DFT results

* Ti₆PdSn in P3: optB88-vdW (remark: doubtful: it includes the strain energy of another functional's geometry) enthalpy of formation -0.30 eV per atom
* Sb₃AsS₃ in R-3m: PET-OMat-S (machine-learned potential) (remark: doubtful: it includes the strain energy of another functional's geometry) enthalpy of formation -0.14 eV per atom
* Zr5C4O in R-3m: GGA-PBEsol enthalpy of formation -1.32 eV per atom
* TiMoPbC in P63mc: DFT-LDA (remark: doubtful: it includes the strain energy of another functional's geometry) enthalpy of formation -0.34 eV per atom
* MgCu₂GeSe₄ in I-42m: PET-MAD-S 1.6 (machine-learned potential) enthalpy of formation -0.58 eV per atom
* KAg₃HfTe₄ in P-43m: PET-MAD-S 1.6 (machine-learned potential) enthalpy of formation -0.59 eV per atom
* Pt₆HfGe₄ in P-6m2: GGA-PBEsol enthalpy of formation -0.50 eV per atom
* Ni₂Pd₂Sn₃ in Amm2: PET-OMat-S (machine-learned potential) enthalpy of formation -0.20 eV per atom
* Sc₂TeS in P4/mmm: r²SCAN-L enthalpy of formation -1.44 eV per atom
* Pd2Ag3 in R-3m: RPA@r²SCAN enthalpy of formation -0.06 eV per atom
* LiNiGa₆ in P4/mmm: optPBE-vdW enthalpy of formation -0.18 eV per atom
* Hf₂WS₂Se₄ in P3m1: MS2 (remark: doubtful: it includes the strain energy of another functional's geometry) enthalpy of formation -0.95 eV per atom
* SrAg₂S₂ in I4₁/amd: GGA-PBEsol enthalpy of formation -0.90 eV per atom
* ZrTeF₂ in Pmmn: SevenNet-0 (machine-learned potential) enthalpy of formation -2.26 eV per atom
* Cr₈Co in I4/mmm: MS0 (remark: doubtful: it includes the strain energy of another functional's geometry) enthalpy of formation 0.23 eV per atom
* BiSb₃S₃Te₃ in Pm: r2SCAN meta-GGA (remark: doubtful: it includes the strain energy of another functional's geometry) enthalpy of formation -0.20 eV per atom
* TiNbCo₆ in Fm-3m: GGA-PBEsol enthalpy of formation -0.25 eV per atom
* MoRh₆Sn in P4/mmm: TPSS (remark: doubtful: it includes the strain energy of another functional's geometry) enthalpy of formation -0.31 eV per atom
* PtMo₂Se₄Te₂ in P3m1: DFT-LDA (remark: doubtful: it includes the strain energy of another functional's geometry) enthalpy of formation -0.24 eV per atom
* Cu2ZnSnS4 in Pmn21: r2SCAN meta-GGA enthalpy of formation -0.58 eV per atom [measured: Cu2ZnSnS4 (I-4): formation enthalpy = -468 kJ/mol (at 298 K, by reaction calorimetry from simple sulphides)]
* Fe₅PtPdNi in Immm: GGA-PBEsol enthalpy of formation -0.02 eV per atom
* SrPbSn₂O₆ in P4₂/mcm: MACE-MPA-0 (machine-learned potential) enthalpy of formation -1.95 eV per atom
* TiRhAgAl in I-4m2: r2SCAN meta-GGA enthalpy of formation -0.36 eV per atom
* Ni₂CoAl₃ in P4/mmm: RPA@PBEsol (remark: doubtful: it includes the strain energy of another functional's geometry) enthalpy of formation -0.56 eV per atom
* Sn5S2SeTe2 in R-3m: optPBE-vdW enthalpy of formation -0.43 eV per atom
* MgNi₂Ga in Fm-3m: MS1 enthalpy of formation -0.33 eV per atom
* ZrMo₂S₈ in P-3m1: HSE06+D3(BJ) enthalpy of formation -0.54 eV per atom
* HfPt3Se5Te3 in P3m1: DFT-LDA (remark: doubtful: it includes the strain energy of another functional's geometry) enthalpy of formation -0.49 eV per atom
* Ti₂Au₂AlTl in P-4m2: GGA-PBEsol enthalpy of formation -0.28 eV per atom
* Ba₄Zn₆TlCdSn₈ in I-42m: HSE06 hybrid DFT enthalpy of formation -0.43 eV per atom
* ScAuS2 in R-3m: SCAN+rVV10 (remark: doubtful: it includes the strain energy of another functional's geometry) enthalpy of formation -1.11 eV per atom
* Sc₃In₂N₅ in Immm: r²SCAN+SOC enthalpy of formation -1.25 eV per atom